Experimentally, KCdF3 (Pnma) has a volume of 16.13 Å³/atom (diffraction).
Task: estimate the PBEsol+D3(BJ) result for cubic perovskite KCdF3.
Answer: average volume per atom 16.5 Å^3/atom

Q: What does PET-OMAD-S (machine-learned potential) give for BaSrHg2Sb2 (P-3m1) (at 2 GPa)?
A: The average volume per atom is 29.1 Å^3/atom.